DFT results

SrSiO3 in Pm-3m, Ir substituting for Sr, 1 in 8
functional: r²SCAN+rVV10
total magnetic moment per cell: 3 μB
largest atomic spin magnetic moment: 2.475 μB

tetragonal Sc5PtAu4(101) surface in P4/mmm, d_slab = 9.9 Å
functional: r2SCAN
mean nearest-neighbor separation: 2.767 Å
slab thickness d between the centres of the outermost atoms: 9.216 Å
minimum nearest-neighbour distance: 2.616 Å

Sc2GeTe4 in P-1, (001) surface, 12.8 Å film
functional: r2SCAN
mean nearest-neighbor separation: 2.770 Å
slab thickness d between the centres of the outermost atoms: 12.60 Å
minimum nearest-neighbour distance: 2.659 Å

tetragonal Ba2MnWO6 in I4/mmm
functional: mBEEF
remark: not the ground state
largest atomic spin magnetic moment: 4.505 μB
experiment: Ba2MnWO6 (Fm-3m): ordered moment 4.5 μB (for Mn, give or take 0.1, at 2 K, by neutron diffraction, on a powder)

Co5GaB2 in Immm
functional: HSEsol
remark: doubtful: it relaxed to a cell whose proportions differ from the given one's by over 8%
magnetic moment: 0.88 μB per atom

orthorhombic Cd8S7Se in Pmm2, neutral sulfur vacancy defect (site 2 of 5), 32-atom cell, chemical potentials of the pure elements
functional: optB88-vdW
remark: doubtful: it includes the strain energy of another functional's geometry
defect formation enthalpy ΔHf: 2.63 eV

In2Al3Sb5 in Imm2
functional: sX-LDA
electron effective mass m*: 0.05 m0

GeCu2O4 in C2/c
functional: HLE17
largest atomic spin magnetic moment: 0.571 μB
experiment: GeCu2O4 (I41/amd): ordered moment 0.89 μB (for Cu, 2 K, neutron powder diffraction)

rhombohedral SrTl2O2 in R-3m, two-dimensional crystal, 1L nanosheet
functional: rVV10
ionization potential (IP): 5.21 eV

rhombohedral Sr5InAl8 in R-3m
functional: PBEsol
density of states within about 0.4 eV of the Fermi energy: 0.472 states/eV per atom

tetragonal MnPd8 in I4/mmm, neutral palladium vacancy defect (next to 2 Mn and 10 Pd), 27-atom simulation cell, Mn-rich chemical potentials
functional: r2SCAN
remark: doubtful: it includes the strain energy of another functional's geometry
defect formation enthalpy ΔHf: 1.03 eV

triclinic Nb2O5 in P-1, gallium-for-niobium substitution, site fraction 1/8
functional: PBEsol
remark: doubtful: it relaxed to a cell whose proportions differ from the given one's by over 8%
total magnetic moment per cell: 1.919 μB
largest atomic spin magnetic moment: 0.842 μB

trigonal K3TiNb2O9 in P-3m1, neutral oxygen vacancy defect (next to 2 Nb), supercell of 30 atoms
functional: r2SCAN
average nearest-neighbor outward relaxation at the defect site: 0.261 Å
largest displacement of a host atom: 0.261 Å

rhombohedral LaY4 in R-3m
functional: MACE-MPA-0 (machine-learned potential)
remark: without LO-TO splitting
top zone-centre optical mode: 118 cm-1

triclinic Au4In10Bi in P-1, neutral bismuth on the gold site (site 2 of 2), supercell of 30 atoms
functional: r2SCAN
density of states within about 0.4 eV of the Fermi energy: 0.358 states/eV per atom

monoclinic IrBiO4 in P2_1/c
functional: PBEsol
density of states within about 0.4 eV of the Fermi energy: 0.549 states/eV per atom

orthorhombic Cr3Pt2Au3 in Cmmm
functional: PBEsol
remark: not the ground state; doubtful: it relaxed to a cell whose proportions differ from the given one's by over 8%
bulk modulus B0: 158 GPa

rhombohedral Ca4Mg3 in R-3
functional: PET-MAD-S 1.6 (machine-learned potential)
lowest optical phonon frequency at Γ (imaginary shown as negative): 61.60 cm-1

Sn3Ge4 in P-1, Tl substituting for Sn (site 3 of 3), 1 in 12
functional: BEEF-vdW
remark: doubtful: it includes the strain energy of another functional's geometry
substitutional energy: 0.83 eV

triclinic Ca2Au8Sn in P-1
functional: TASK
density of states within about 0.4 eV of the Fermi energy: 0.297 states/eV per atom

Zr2NiPdBi2 in Pmm2
functional: rev-vdW-DF2
density of states within about 0.4 eV of the Fermi energy: 0.743 states/eV per atom
mixing energy relative to ZrNiBi and ZrPdBi in the Pmma structure: 16.05 meV/atom

hexagonal CaBi in P6_3/mmc
functional: r²SCAN+SOC
density of states within about 0.2 eV of the Fermi energy: 0.311 states/eV per atom
mean Fermi speed: 7.687 10⁵ m/s

monoclinic Fe2PdNi6 in C2/m
functional: HSE06
theoretical band gap: 0.00 eV

tetragonal V2MnRu3 in P4/mmm
functional: PBEsol
remark: not the ground state
elastic stiffness c13: 172.0 GPa
elastic stiffness c33: 342.8 GPa
elastic stiffness c44: 111.7 GPa
largest atomic spin magnetic moment: 3.410 μB
νH: 0.309
aggregate compressional wave velocity VP: 6.307 km/s

tetragonal NbNi2Al in P4/mmm, gold-for-nickel substitution, with 25% gold
functional: HSE06
density of states within about 0.4 eV of the Fermi energy: 0.543 states/eV per atom

MgTi in P4/nmm, (101) surface, 16.4 Å film
functional: r2SCAN
density of states within about 0.2 eV of the Fermi energy: 0.665 states/eV per atom

MnFe2Ni2 in P4/mmm
functional: HISS
density of states within about 0.4 eV of the Fermi energy: 0.331 states/eV per atom
spin polarization near the Fermi level: -40.22 %
largest atomic spin magnetic moment: 4.032 μB

ThCr2Si2-type SrRh2As2(100) surface, d_slab = 8.1 Å
functional: r²SCAN+SOC
WF: 3.95 eV

rhombohedral Al5As3Sb2 in R3m, phosphorus-for-arsenic substitution (site 1 of 3), site fraction 1/21
functional: r2SCAN
a-axis length: 4.150 Å
lattice parameter c: 50.97 Å
average nearest-neighbor distance at the 4-coordinate dopant site: 2.436 Å
relative change in mean atomic volume: -0.305 %

half-Heusler ZrRuSb(110) surface, d_slab = 19.9 Å
functional: r2SCAN
WF: 3.90 eV

hexagonal ScRuGa in P-62m, neutral scandium on the ruthenium site, supercell of 27 atoms
functional: r2SCAN
density of states within about 0.4 eV of the Fermi energy: 0.539 states/eV per atom

orthorhombic Ti3GeN in Cmcm, neutral titanium vacancy defect (15-fold site), supercell of 30 atoms
functional: r2SCAN
density of states within about 0.4 eV of the Fermi energy: 0.584 states/eV per atom